Computed values

When zincblende GaN in #216 (uniaxial strain ε = +3% along [111]) is calculated with r2SCAN+D3(BJ), the strain energy per atom is 12.02 meV/atom and the uniaxial normal stress (compression negative) is 11.26 GPa.
We ran PET-OMat-S (machine-learned potential) on Ti2PSn in P63/mmc and found that its softest optical mode frequency at q = 0 (negative if unstable) is 74.13 cm^-1.
When half-Heusler YNiBi in #216 (biaxially strained by -3% in the (001) plane) is calculated with revPBE (remark: without LO-TO splitting), the maximum zone-center phonon frequency (no LO-TO splitting) is 191 cm^-1.
When BiSbSTe₂ in #160 is calculated with r2SCAN+rVV10, the softest optical mode frequency at q = 0 (negative if unstable) is 38.65 cm^-1.
We ran DFT-PBEsol on cubic perovskite CaHfO3 in Pm-3m (at 8 GPa) (remark: doubtful) and found that its hole eff. mass (directional harmonic avg.) is 1.277 mₑ.
When ordered AlTe₀.₅Se₀.₂₅S₀.₂₅ in #156 is calculated with PET-OMat-S+D3(BJ) (machine-learned potential), the bulk modulus K is 28 GPa.
When rocksalt SnTe in #225 is calculated with DFT-PBEsol, the mass density is 6.577 g cm⁻³, the average distance from each atom to its closest neighbor is 3.144 Å, the cell length a is 6.289 Å and the mean Sn-site bond distance (CN = 6) is 3.144 Å. In the lab, SnTe (Fm-3m) shows a density of 6.44 g/cm³ (rock salt, 300 K) and a = 6.32 Å (diffraction).
We ran DFT-PBE on ordered LiTa₀.₅Nb₀.₅S₃ in #146 (remark: doubtful: it includes the strain energy of another functional's geometry) and found that its heat of formation is -1.06 eV atom⁻¹.
We ran DFT (r2SCAN) on ordered Cd₀.₅Zn₀.₅O in #8 (initial space group Cm, form 1) and found that its minimum distance from Cd to any other atom is 2.141 Å.
When antiperovskite Sc₃InC in #221 is calculated with DFT-PBE (remark: doubtful), the density of electronic states g(E) within roughly 0.2 eV on either side of the Fermi level is 0.151 states/eV per atom.
When Fe₇Co₅Ni₂ intermetallic in #65 is calculated with PET-OMat-S (machine-learned potential), the softest optical mode frequency at q = 0 (negative if unstable) is -82.94 cm^-1.
When MnS in Cmc21 is calculated with DFT-PBE, the computed E_gap is 1.42 eV.
When barium aluminum germanide (BaAlGe) in #187 is calculated with PBEsol+D3(BJ), the bulk modulus K is 52 GPa.
When tantalum molybdenum oxide (TaMoO₄) in #113 is calculated with PET-OMat-S (machine-learned potential) (remark: doubtful: it relaxed to a cell whose proportions differ from the given one's by over 8%), the elastic stiffness coefficient c44 is 76.54 GPa.
We ran DFT-PBE on RbH8InN4 in P4/n (+1.5% biaxial strain in the (001) plane) and found that its computed lowest direct band-gap energy E_dir is 2.784 eV.
We ran CHGNet 0.3.0 (machine-learned potential) on strontium titanium oxide (SrTiO₃) in #194 (biaxially strained by +2.4% in the (0001) plane) and found that its strain energy per atom is 10.90 meV/atom and its average in-plane stress (σ_xx + σ_yy)/2 (tensile > 0) is 5.650 GPa.